DFT results

formula & symmetry & case & method & remark & K$_{0}$ [GPa] & lab value \\
\hline
FeSi-type ruthenium monosilicide & P2$_{1}$3 & - & GGA-PBE & - & 216 & - \\
lutetium monosulfide (LuS) & F$\bar{4}$3m & - & PBE+D3 & - & 68 & - \\
SbZn3 & Pm-3m & on the lattice of TiZn3 & PET-OMAD-S (machine-learned potential) & - & 195 & - \\
SiGe & P6$_{3}$/mmc & - & GGA-PBEsol & - & 74 & - \\
MnZnO$_{2}$ & P3m1 & - & MACE-MPA-0 (machine-learned potential) & not the ground state & 109 & - \\
Mg$_{5}$S$_{4}$Se & R3m & - & MACE-MPA-0 (machine-learned potential) & - & 53 & - \\
In$_{3}$GaN$_{2}$As$_{2}$ & P$\bar{4}$m2 & - & GGA-PBEsol & - & 87 & - \\
ThRu$_{2}$Ge$_{2}$ & I4/mmm & - & SevenNet-0 (machine-learned potential) & - & 144 & - \\
alpha-stannous oxide & - & - & rVV10 & - & 39 & bulk modulus 35 GPa (powder, energy-dispersive X-ray diffraction under pressure) \\
Ga$_{3}$PAsSb & Imm2 & - & PET-MAD-S 1.6 (machine-learned potential) & - & 62 & - \\
Be$_{5}$S$_{4}$Se & I$\bar{4}$m2 & - & GGA-PBEsol & - & 93 & - \\
Co3NiGeSi3 & Pm & - & PET-OMat-S (machine-learned potential) & - & 172 & - \\
antiperovskite Fe$_{3}$GaC & - & - & GGA-PBE & - & 220 & - \\
MgPbSe2 & R-3m & - & LDA & - & 63 & - \\
BaSrTiSnO$_{6}$ & F$\bar{4}$3m & - & rigid-ion Morse (force field) & - & 160 & - \\
HfZr$_{3}$N$_{4}$ & P$\bar{6}$m2 & - & PET-OMat-S (machine-learned potential) & - & 234 & - \\
GeSnO2 & P4mm & - & PET-OMat-S (machine-learned potential) & - & 36 & - \\
HfNbB$_{4}$ & P6/mmm & - & r²SCAN & - & 276 & - \\
TaGeC$_{2}$ & P6$_{3}$mc & - & PET-MAD-S 1.6 (machine-learned potential) & - & 173 & - \\
Hf4S7Se & R3m & - & GGA-PBE & - & 42 & - \\
W$_{5}$S$_{6}$Se$_{4}$ & Cm & - & PET-OMat-S+D3(BJ) (machine-learned potential) & - & 57 & - \\
Ta4VC5 & R-3m & - & SevenNet-l3i5 (machine-learned potential) & - & 319 & - \\
RhCu & Pmma & - & GGA-PBE & - & 180 & - \\
niobium disilicide (NbSi$_{2}$) & P6$_{2}$22 & with the lattice vectors of MoSi$_{2}$ & MACE-MPA-0 (machine-learned potential) & - & 322 & unstrained NbSi2 (P6222): bulk modulus 191.5 GPa (single crystal, resonant ultrasound spectroscopy) \\